[DD-r2SCANH with spin-orbit coupling] GeAsSe (Pnna): calculated band-gap energy = 2.38 eV
[HSE06+D3] Sc3BO6 (Cmc21): calculated band-gap energy = 5.66 eV
[r2SCAN+rVV10] ordered Ra2Ge0.5Si0.5S4 (Pmc21): calculated band-gap energy = 3.00 eV
[HSE06] 1T-zirconium disulfide: calculated band-gap energy = 1.67 eV [observed: band gap = 1.7 eV (1T)]
[HSE06] soda niter (sodium nitrate): calculated band-gap energy = 5.18 eV
[r2SCANh] Ag18In8GaAl9O36 (P-3m1): calculated band-gap energy = 1.98 eV
[r2SCAN] Zr6Al24C24O (P31m), no spin: calculated band-gap energy = 0.00 eV
[r2SCAN+rVV10] silver zinc gallium selenide (AgZnGaSe3) (C2221): calculated band-gap energy = 1.03 eV
[PBE0] potassium lithium oxide (KLiO) (Cmce): calculated band-gap energy = 4.74 eV
[r2SCANh] Y4Bi8Ta3PO28 (P2/m): calculated band-gap energy = 3.00 eV
[r2SCAN] ordered CuGa0.5Al0.5O2 (P-3m1): calculated band-gap energy = 1.72 eV [observed: CuGa0.5Al0.5O2 (alloy, R-3m): band gap = 2.84 eV (optical absorption)]
[HSE06] LiH2SeI (Pmma): calculated band-gap energy = 4.31 eV
[an optimally tuned hybrid with spin-orbit coupling] GeSiO4 (I-4): calculated band-gap energy = 9.02 eV
[HSE06] RbSnIO6 (P6322): calculated band-gap energy = 4.18 eV
[an optimally tuned hybrid with spin-orbit coupling] Cu2Ga2TeS3 (C2): calculated band-gap energy = 1.91 eV
[r2SCAN+rVV10] thallium zinc scandium sulfide (TlZnScS3) (Cmcm): calculated band-gap energy = 2.07 eV
[HSE06] olivine-type Mn2SiS4 (Pnma): calculated band-gap energy = 2.52 eV
[DD-RSH-CAM with spin-orbit coupling] Mg2CdZn2Se5 (Imm2): calculated band-gap energy = 3.10 eV
[HSE06] BaSc2O4 (C2/c): calculated band-gap energy = 5.60 eV
[r2SCAN] Tb2Ir2Be (C2/c) (remark: 4f levels left out): calculated band-gap energy = 0.00 eV
[HSE06] silver indium telluride (Ag2InTe3) (C2/m): calculated band-gap energy = 0.00 eV
[r2SCAN] strontium copper antimonide (SrCuSb) (P63/mmc) (remark: without spin-orbit coupling): calculated band-gap energy = 0.07 eV
[DD-RSH-CAM with spin-orbit coupling] B3 zinc oxide: calculated band-gap energy = 3.69 eV [observed: band gap = 3.27 eV (zinc blende)]
[DD-r2SCANH with spin-orbit coupling] ordered Cd0.75Zn0.25S (P-43m): calculated band-gap energy = 2.82 eV
[r2SCAN] Zr2CN (P4/mmm): calculated band-gap energy = 0.00 eV
[r2SCAN] delafossite AuAlO2 (R-3m): calculated band-gap energy = 0.96 eV
[DD-r2SCANH with spin-orbit coupling] zinc-blende GaAs (F-43m): calculated band-gap energy = 1.36 eV [observed: band gap = 1.43 eV (zincblende)]
[HSE06] WSiO5 (C2/c): calculated band-gap energy = 4.26 eV
[r2SCAN] thallium titanium oxide (Tl2Ti4O9) (C2/m): calculated band-gap energy = 3.12 eV
[r2SCAN+D4] CdC2N2H10Cl4 (P21/c): calculated band-gap energy = 4.01 eV
[r2SCANh] ordered SrTa1.875Nb0.125O6 (P1): calculated band-gap energy = 4.61 eV
[HSE06] Bi2OS2 (P4/nmm): calculated band-gap energy = 1.31 eV [observed: optical gap = 0.99 eV (from a Tauc plot that assumes a direct transition, at an unstated temperature, by diffuse reflectance, on a powder)]